Pb2SSe (P4/mmm), at 4 GPa
functional: DFT (LDA)
computed bandgap energy: 0.0 eV
experiment: PbS0.5Se0.5 (alloy, Fm-3m) at ambient pressure: band gap 0.33 eV (300 K)

SiGe (R-3m), +2% biaxial strain in the (0001) plane
functional: PBE+SOC
remark: doubtful: the gap is so narrow that the bands may be crossed or inverted
computed bandgap energy: 0.0 eV
experiment: Si0.5Ge0.5 (alloy, amorphous): optical gap 1.43 eV (film, hydrogenated a-Si,Ge:H, about 50 at.% Ge, magnetron sputtered, Tauc plot)

HfSnS2Se2 (P3m1)
functional: optB88-vdW
computed bandgap energy: 0.7 eV

GaVCSi (P3m1)
functional: DFT-PBE
computed bandgap energy: 0.0 eV

rock-salt PbSe (Fm-3m), +1% biaxial strain in the (111) plane
functional: GW (G0W0 from PBE)
computed bandgap energy: 0.5 eV
experiment: unstrained PbSe (halite, Fm-3m): band gap 0.27 eV

tetragonal ZrHfSiGeO8 (I-4m2), -1.5% uniaxial strain parallel to [110]
functional: HSE06@PBE
computed bandgap energy: 6.7 eV

orthorhombic Al2LuLaO6 (Imm2)
functional: LDA (VWN)
computed bandgap energy: 4.3 eV

rhombohedral Sn2InCuO6 (R3)
functional: DFT-PBE
computed bandgap energy: 0.0 eV